First-principles data

r2SCAN predicts that TaON (tantalum oxide nitride) (Pca2<sub>1</sub>) has a volume of 10 Å³ per atom. Measurements on TaON (P21/c) find a volume of 10.76 Å³/atom (diffraction).
r2SCAN+rVV10 gives CsRb2I2Br (I4/mmm) a theoretical least direct gap of 4.38 eV.
r2SCAN predicts that the sodium manganese oxide NaMn<sub>3</sub>O<sub>4</sub> (Pc) (remark: the magnetic order is undecided) has a magnetic moment of 0.5 μB per atom.
DD-r2SCANH with spin-orbit coupling gives rhombohedral bismuth(III) iodide an excess of the least direct gap over the band gap by DD-r2SCANH of 0.09 eV.